Computed values

- Mg3Sb2As2P2 in Cmm2, 1/1 superlattice: r2SCAN density 3.647 g/cm³, mean distance to the nearest neighbour 2.651 Å, lattice constant a 8.701 Å, lattice constant b 8.851 Å, lattice constant c 6.246 Å, mean distance from P to its 5 nearest neighbours 2.646 Å
- DyLuPt2Bi2 in P-4m2, 1/1 superlattice: PBE density 12.51 g/cm³, mean distance to the nearest neighbour 2.900 Å, lattice constant a 4.755 Å, lattice constant c 6.728 Å, mean distance from Lu to its 4 nearest neighbours 2.875 Å, mean distance from Dy to its 4 nearest neighbours 2.951 Å
- AlB2P2As in I-4m2: PBEsol density 3.421 g/cm³, mean distance to the nearest neighbour 2.083 Å, lattice constant a 3.439 Å, lattice constant c 15.22 Å, mean distance from Al to its 4 nearest neighbours 2.311 Å
- CdHgSSe in P222, 2/2 superlattice: PBE density 6.198 g/cm³, mean distance to the nearest neighbour 2.618 Å, lattice constant a 6.092 Å, lattice constant b 6.117 Å, lattice constant c 12.20 Å, mean distance from Cd to its 4 nearest neighbours 2.632 Å
- NbWMo6 in Pmmm, 1/1 superlattice: PBE density 11.03 g/cm³, mean distance to the nearest neighbour 2.743 Å, lattice constant a 3.175 Å, lattice constant b 6.357 Å, lattice constant c 6.357 Å, mean distance from W to its 8 nearest neighbours 2.755 Å
- Zr2SnSiO8 in I-4m2: r2SCAN density 5.209 g/cm³, mean distance to the nearest neighbour 1.840 Å, lattice constant a 6.748 Å, lattice constant c 6.402 Å, mean distance from Zr to its 4 nearest neighbours 2.139 Å
- AlGaAsSb in Pm, 1/1 superlattice: PBE density 4.532 g/cm³, mean distance to the nearest neighbour 2.542 Å, lattice constant a 7.325 Å, lattice constant b 4.239 Å, lattice constant c 7.336 Å, β of the conventional cell 109.3 °
- TiCuNiAl in P4mm: PBE density 6.104 g/cm³, mean distance to the nearest neighbour 2.544 Å, lattice constant a 2.889 Å, lattice constant c 6.423 Å, mean distance from Cu to its 14 nearest neighbours 2.796 Å
- PdPtCd4Zn2 in Pmm2, 2/2 superlattice: PBE density 10.23 g/cm³, mean distance to the nearest neighbour 2.820 Å, lattice constant a 3.027 Å, lattice constant b 4.638 Å, lattice constant c 20.39 Å, mean distance from Pt to its 12 nearest neighbours 2.927 Å
- In3AlAs2P2 in Pmm2, 2/2 superlattice: PBE density 4.591 g/cm³, mean distance to the nearest neighbour 2.526 Å, lattice constant a 4.210 Å, lattice constant b 8.423 Å, lattice constant c 11.90 Å, mean distance from P to its 4 nearest neighbours 2.549 Å
- LiNbO3-type lithium tantalate: PBEsol density 7.442 g/cm³, mean distance to the nearest neighbour 1.945 Å, lattice constant a 5.144 Å, lattice constant c 13.78 Å, mean distance from Ta to its 6 nearest neighbours 1.990 Å [observed: density = 7.35 g/cm³ (powder, 293 K), a = 5.159, c = 13.76 Å (rhombohedral)]
- LiAu3 in P63/mmc: PBEsol density 15.61 g/cm³, mean distance to the nearest neighbour 2.764 Å, lattice constant a 5.570 Å, lattice constant c 4.734 Å, mean distance from Au to its 12 nearest neighbours 2.825 Å
- ZrTiTa2W2 in Pmma, 1 + 1 superlattice: PBEsol density 13.67 g/cm³, mean distance to the nearest neighbour 2.751 Å, lattice constant a 5.396 Å, lattice constant b 5.205 Å, lattice constant c 7.515 Å, mean distance from Ti to its 6 nearest neighbours 2.629 Å
- Mo2AsPO in P2/m, 1/1 superlattice: PBEsol density 6.170 g/cm³, mean distance to the nearest neighbour 2.086 Å, lattice constant a 6.983 Å, lattice constant b 3.117 Å, lattice constant c 8.366 Å, β of the conventional cell 112.0 °
- Ga3SbPAs in Pmm2, 1/1 superlattice: PBEsol density 5.125 g/cm³, mean distance to the nearest neighbour 2.456 Å, lattice constant a 4.057 Å, lattice constant b 4.058 Å, lattice constant c 17.19 Å, mean distance from P to its 4 nearest neighbours 2.407 Å
- CoPtNi4Cu2 in P3m1, 2/2 superlattice: PBEsol density 11.14 g/cm³, mean distance to the nearest neighbour 2.456 Å, lattice constant a 2.549 Å, lattice constant c 32.63 Å, mean distance from Co to its 12 nearest neighbours 2.505 Å, mean distance from Pt to its 12 nearest neighbours 2.609 Å
- LiLaCdSb2 in Pmmm: r2SCAN density 6.329 g/cm³, mean distance to the nearest neighbour 3.030 Å, lattice constant a 4.332 Å, lattice constant b 4.364 Å, lattice constant c 6.965 Å, mean distance from Sb to its 5 nearest neighbours 2.952 Å
- In2AlGaO6 in P-3m1, 2/2 superlattice: PBEsol density 6.230 g/cm³, mean distance to the nearest neighbour 1.964 Å, lattice constant a 3.293 Å, lattice constant c 23.97 Å, mean distance from Ga to its 5 nearest neighbours 1.930 Å, mean distance from Al to its 5 nearest neighbours 1.891 Å
- Hf2CoP in P21/m: PBE density 11.47 g/cm³, mean distance to the nearest neighbour 2.469 Å, lattice constant a 5.184 Å, lattice constant b 3.592 Å, lattice constant c 7.376 Å, β of the conventional cell 109.6 ° [observed: a = 5.224, b = 3.679, c = 7.067 Å (experimental cell quoted from ICSD 84827, on the paper's own axes)]
- HfZrO4 (HZO) in Pmma, 2/2 superlattice: PBEsol density 6.602 g/cm³, mean distance to the nearest neighbour 2.057 Å, lattice constant a 3.986 Å, lattice constant b 3.986 Å, lattice constant c 10.57 Å, mean distance from Zr to its 6 nearest neighbours 2.092 Å
- half-Heusler TiNiGe in F-43m: PBEsol density 6.807 g/cm³, mean distance to the nearest neighbour 2.421 Å, lattice constant a 5.592 Å, mean distance from Ge to its 4 nearest neighbours 2.421 Å [observed: TiNiGe (NiTiSi type, Pnma): density = 7.11 g/cm³ (293 K, X-ray density, X-ray diffraction)]
- TaV in Cmmm, 1 + 1 superlattice: PBE density 11.97 g/cm³, mean distance to the nearest neighbour 2.711 Å, lattice constant a 3.216 Å, lattice constant b 4.582 Å, lattice constant c 4.365 Å, mean distance from V to its 8 nearest neighbours 2.755 Å
- ZrTiSiGe in P21, 2/2 superlattice: PBE density 5.863 g/cm³, mean distance to the nearest neighbour 2.573 Å, lattice constant a 6.834 Å, lattice constant b 5.243 Å, lattice constant c 7.582 Å, β of the conventional cell 90.03 °
- InGaAl2AsP2Sb in Pm, 2/2 superlattice: PBEsol density 4.260 g/cm³, mean distance to the nearest neighbour 2.442 Å, lattice constant a 7.080 Å, lattice constant b 4.090 Å, lattice constant c 13.59 Å, β of the conventional cell 100.0 °